crystal  symmetry  case  method  remark  computed bandgap [eV]  measured
Nb2Cr3Mo  R-3m, rhombohedral  -1% biaxial strain in the (0001) plane  r2SCAN  -  0.00  -
low-cristobalite GaPO4  -  -  r2SCAN  -  5.36  GaPO4 (P3121): band gap = 7.1 eV
famatinite-type In3GaAs4  I-42m  -  HSE06  -  0.54  In0.75Ga0.25As (alloy, F-43m): band gap = 0.57 eV (12 K, band-to-band photoluminescence peak)
NaH2N  P21/m, monoclinic  -  PBEsol+D3(BJ)  -  1.94  -
La2InGa3Al4  Amm2, orthorhombic  -1.6% uniaxial strain along [001]  vdW-DF3-opt2  -  0.00  -
Hf3TaC4  I4/mmm, tetragonal  -  HSE06  -  0.00  -
In5N2PAs2  R3m, rhombohedral  +0.8% biaxial strain in the (0001) plane  HISS  -  0.00  -
LuCoC2  Amm2, orthorhombic  +0.75% shear strain between [001] and [010]  HSE06  -  0.00  unstrained LuCoC2 (Amm2): band gap = 0 eV (a metal, no gap)
HfSn2S6  P-31m, trigonal  -  DD-RSH-CAM  -  1.78  -
ZrSi2Ge  I4/mmm, tetragonal  -  HSEsol  -  0.00  -
Hf2GeN  P63/mmc, hexagonal  +1.2% biaxial strain in the (0001) plane  rev-vdW-DF2  -  0.00  -
BaPdZn2Al  Imm2, orthorhombic  at 2 GPa  r2SCAN+SOC  -  0.00  -
BaZrPt  P4/nmm, tetragonal  -  HISS+SOC  -  0.00  -
Nb3Zn2In  P4/mmm, tetragonal  -  r2SCAN-L  -  0.00  -
Sn4SSeTe2  Pm, monoclinic  on the lattice of Ge4SSeTe2  LDA  -  0.00  -
BaY3  P4/mmm, tetragonal  -  HSE06  -  0.00  -
CdZn3S4  P-4m2, tetragonal  -  B3LYP  -  3.15  Cd0.25Zn0.75S (alloy, P63mc): band gap = 3.2 eV (film, optical absorption)
Mg2ZnTe3  P63/mcm, hexagonal  -  HSEsol  -  1.46  -
Cd2HgSeTe2  Imm2, orthorhombic  -  r2SCAN0  -  1.58  -
NbMn4In  F-43m, cubic  -  MS-B86bl  -  0.00  -
Al2PSb  Pmn21, orthorhombic  -  HSE06  -  1.13  -
TiCu2Al  F-43m, cubic  on the lattice of TiCu2Ga  r2SCAN  -  0.00  -
TaNb3S8  C2/m, monoclinic  -  HSE06+D3(BJ)  -  0.00  -
GeO2  Cmc21, orthorhombic  -  HSE06  -  5.18  GeO2 (rutile, P42/mnm): band gap = 4.68 eV
Al5C3N  P63mc  +1% biaxial strain in the (0001) plane  LDA  -  0.79  unstrained Al5C3N (alloy, P63/mmc): band gap = 2.2 eV
HfSSe  P3m1, trigonal  -  r2SCANh  -  1.19  -
Cd5S2Se2Te  I-4m2, tetragonal  -  r2SCAN+D3(BJ)  -  0.97  -
BaAgAuSe2  Cmme  on the lattice of BaAgAuS2  HSE06  -  1.19  -
BaNiF6  R-3m, rhombohedral  +1% uniaxial strain along [1-100]  r2SCAN0  -  4.94  -
MnFe2Pt3  P4/mmm, tetragonal  -  HSE06  not the ground state  0.00  -
Be2Zn2TeSe3  Pm, monoclinic  +2% biaxial strain in the (100) plane  HSE06  -  2.28  -
CuInTe2  I-42d  -1% biaxial strain in the (110) plane  revM06  -  2.51  unstrained CuInTe2 (I-42d): band gap = 0.95 eV